Calculated properties

Q: What does GGA-PBEsol give for Ni2GeSi (P21/m) (+2% biaxial strain in the (001) plane)?
A: The density of states within about 0.4 eV of the Fermi energy is 0.279 states/eV per atom, the energy relative to the unstrained structure is 7.982 meV atom⁻¹ and the average in-plane stress (tensile positive) is 4.845 GPa.

Q: What does r²SCAN give for SnWO5 (Pmc21) (on the lattice of TiWO5)?
A: The calculated electronic band gap is 2.98 eV.

Q: What does GGA-PBEsol give for NbWTi2O8 (Immm)?
A: The V/N is 10.9 A^3/atom.

Task: estimate the LDA result for Pd3Co3Si2Ge (Pm) (+6.75% shear strain between [001] and [010]).
Answer: density of states within about 0.2 eV of the Fermi energy 0.852 states/eV per atom, spin polarisation near the Fermi level -36.41 % and largest single-site spin moment (m_max) 0.850 μ_B

Task: estimate the PBE+D3(BJ) result for Ti3Se2Te4 (P3m1) (+4.5% uniaxial strain along [11-20], other dimensions held).
Answer: density of states within about 0.2 eV of the Fermi energy 0.440 states/eV per atom, energy relative to the unstrained structure 12.81 meV atom⁻¹ and uniaxial tensile stress (negative in compression) 3.899 GPa

Q: What does PBEsol+D3 give for ZnSnO2 (P4mm) (remark: doubtful)?
A: The electron effective mass is 0.32 m0.

Task: estimate the SCAN result for Al3PAs2 (Imm2).
Answer: calculated minimum direct band gap 1.930 eV

Task: estimate the GGA-PBEsol result for ScInAlN3 (I4mm) (+2% uniaxial strain along [110], other dimensions held).
Answer: energy relative to the unstrained structure 4.021 meV atom⁻¹ and uniaxial tensile stress (negative in compression) 5.976 GPa

Q: What does PBE+D3(BJ) give for GaAlP2 (P-4m2)?
A: The V/N is 20.3 A^3/atom.

Task: estimate the GGA-PBEsol result for NiO (R-3m).
Answer: incompressibility 223 GPa
Experiment gives it a bulk modulus of 170.99 GPa (trigonal, single crystal, 296 K, isothermal, Hill average, ultrasonic pulse).

Task: estimate the r²SCAN result for w-BN (P63mc).
Answer: V/N 5.9 A^3/atom
When BN (F-43m) is measured, the volume is 5.91 Å³/atom (diffraction).

Q: What does PBE+U give for EuPd4C4 (P42/nmc)?
A: The V/N is 12.9 A^3/atom.

Q: What does GGA-PBEsol give for NaLiNb2O6 (R3) (at 8 GPa) (remark: without LO-TO splitting)?
A: The highest-frequency Γ mode without LO–TO splitting is 923 cm-1.

Q: What does MACE-MPA-0 (machine-learned potential) give for KScSn2O6 (Pmm2)?
A: The V/N is 14.0 A^3/atom.

Q: What does GGA-PBEsol give for BaCaAg2Si2 (Pmm2)?
A: The density of states within about 0.2 eV of the Fermi energy is 0.618 states/eV per atom.

Task: estimate the PBE+D3(BJ) result for CaSn2ZnO4 (I4mm).
Answer: V/N 17.6 A^3/atom